Calculated properties

[PBEsol] wurtzite GaN (P63mc), +2% uniaxial strain along [0001]: lattice parameter a = 3.170 Å, length of lattice vector c = 5.287 Å, ρ = 6.043 g/cm^3, mean nearest-neighbour (NN) spacing = 1.949 Å, smallest first-neighbour distance of gallium = 1.949 Å, maximum first-shell Ga–neighbour separation r_max = 1.973 Å; vs measured: unstrained GaN (P63mc): density 6.1 g/cm³ (298 K); unstrained GaN (wurtzite, P63mc): a = 3.189, c = 5.186 Å (298 K)
[PBE+D3(BJ)] Al8Se5S3 (Pm) (remark: doubtful): electron effective mass = 0.49 m_0
[PBE+D3(BJ)] Mo2SSe2Te (P3m1), +0.8% biaxial strain in the (0001) plane: strain perpendicular to the (0001) plane = -0.316 %
[revPBE] fcc Ir (Fm-3m, #225): elastic stiffness constant C44 = 252.2 GPa, polycrystalline Poisson's ratio ν (Hill average) = 0.235, polycrystalline longitudinal sound velocity = 5.353 km s⁻¹, aggregate shear-wave velocity V_S = 3.149 km s⁻¹, θ_D^el = 425.4 K; vs measured: C44 256 GPa (single crystal, 300 K), Poisson's ratio 0.26 (fcc, 298 K, annealed), longitudinal speed of sound 5.38 km/s (298 K), transverse speed of sound 3050 m/s (fcc), Debye temperature 420 K (low-temperature value)
[PET-OMat-S (machine-learned potential)] CuInO2 (P4mm, #99), at 4 GPa: volume = 12.2 Å³/atom; vs measured: CuInO2 (R-3m) at ambient pressure: volume 13.60 Å³/atom (diffraction)
[revPBE] LuBiAl2O6 (P4/mmm, #123) (remark: doubtful): directionally averaged hole effective mass (harmonic mean) = 1.108 m_0
[PW91] 27R-SiC (R3m) (remark: doubtful: it includes the strain energy of another functional's geometry): formation enthalpy = -0.25 eV atom⁻¹; vs measured: SiC (3C, F-43m): formation enthalpy -62.7 kJ/mol (298 K)
[BLYP+D3(BJ)] ordered Mg0.4Cd0.4Hg0.2Se (P3m1, #156): computed smallest valence-to-conduction band gap at the same k-point = 0.408 eV